Simulation summary

With r²SCAN, we obtain for Pd5Ge [C2/m] a lowest q = 0 optical phonon frequency ν_opt (minus sign if imaginary) of 66.81 cm-1. With HSE06, we obtain for ZrIr2Ga [P4/mmm] a single-crystal elastic constant C33 of 388.2 GPa, a single-crystal elastic constant C44 of 72.61 GPa, a ν_H of 0.324, a polycrystalline P-wave velocity of 4.950 km s⁻¹, a shear sound speed (polycrystalline) of 2.526 km s⁻¹ and a Θ_D (elastic) of 336.8 K. Calculations on Ba2OTe [P4/nmm] with r²SCAN (remark: without LO-TO splitting) yield a highest phonon wavenumber at q = 0 (without LO–TO splitting) of 372 cm-1. With PBEsol, we obtain for Pb3Hf2O7 [I4/mmm] a formation energy of -2.26 eV/atom. Calculations on AuSnSb [F-43m] with HSE06 yield an incompressibility of 73 GPa. Measurements on Al0.2Ga0.8Sb (alloy, F-43m) find a band gap of 0.94 eV (300 K, cast ingot, p-type 8.6e17 to 2.8e18 cm-3, optical). Calculations on Ga4AlSb5 [Imm2] (+6.75% shear strain between [001] and [010]) with r²SCAN yield a calculated minimum direct energy gap of 0.383 eV. With GW (G0W0 from HSE06), we obtain for Li2ScO6Cl [R-3] a calculated minimum direct energy gap of 5.268 eV. Calculations on ordered SnPtS1.5Se2.5 [Pm] with r2SCAN+rVV10 yield a Voigt–Reuss–Hill shear modulus of 21.96 GPa, a polycrystalline Young's modulus (Hill) of 54.55 GPa and a ν_H of 0.242. With MN15-L, we obtain for BeZn3Se3Te [Pmm2] a calculated minimum direct energy gap of 2.005 eV. With PBEsol+DMFT, we obtain for Rb2MnCl5Br [I4mm] a largest long-lived d-shell local moment in the paramagnetic state of 3.280 μ_B and a maximum instantaneous local moment of a d shell of 3.489 μ_B. With r²SCAN, we obtain for CaIrMnSi2 [I-4m2] a lowest q = 0 optical phonon frequency ν_opt (minus sign if imaginary) of 161.7 cm-1. Calculations on WReSSe3 [Pmn2_1] with r²SCAN (remark: doubtful: it includes the strain energy of another functional's geometry) yield a formation energy of -0.45 eV/atom. As measured, ZnSe (F-43m) has a volume of 22.76 Å³/atom (diffraction). Calculations on zinc monoselenide (ZnSe) [I4/m] with SevenNet-l3i5 (machine-learned potential) yield a volume of 28.2 Å³/atom. Calculations on ordered Ta1.5Nb0.5Mn [Fmm2] with r²SCAN yield a volume of 15.8 Å³/atom. With MACE-MPA-0 (machine-learned potential), we obtain for YNiHgSi2 [I-4m2] a Voigt–Reuss–Hill shear modulus of 39.35 GPa, a polycrystalline Young's modulus (Hill) of 104.3 GPa, a single-crystal elastic constant C11 of 154.1 GPa, a single-crystal elastic constant C12 of 75.10 GPa, a single-crystal elastic constant C13 of 68.81 GPa and a single-crystal elastic constant C33 of 164.4 GPa. With Stillinger-Weber (force field), we obtain for ordered CdS0.25Se0.75 [Pmn2_1] (at 3 gigapascals) a lowest q = 0 optical phonon frequency ν_opt (minus sign if imaginary) of 78.07 cm-1. With DSH, we obtain for boron monoselenide (BSe) [P-3m1] a calculated E_gap of 3.00 eV. Calculations on MoNi2P2 [P-3m1] with HSE06 yield a volume of 12.8 Å³/atom. With PBEsol, we obtain for Pb2MgSnTe4 [R3m] (+1% biaxial strain in the (11-20) plane) a volume of 31.4 Å³/atom. Calculations on LaLiSTe [R-3m] with PET-OMat-S (machine-learned potential) yield a volume of 27.9 Å³/atom. With r²SCAN, we obtain for Sc2CuAgSe4 [Cm] (at 6 GPa) a calculated E_gap of 0.95 eV. With r2SCAN-L, we obtain for RhCu2Al [P4/mmm] (remark: doubtful: it includes the strain energy of another functional's geometry) a formation energy of -0.43 eV/atom. Calculations on ordered Mg0.5Cd0.5O [R3m] with r²SCAN yield a CBM effective mass of 0.24 m0. Calculations on ordered GaAs0.25P0.75 [P-43m] with HSE06 (remark: doubtful: it includes the strain energy of another functional's geometry) yield an excess enthalpy over a mechanical mixture of F-43m GaP and F-43m GaAs of 6.025 meV atom⁻¹.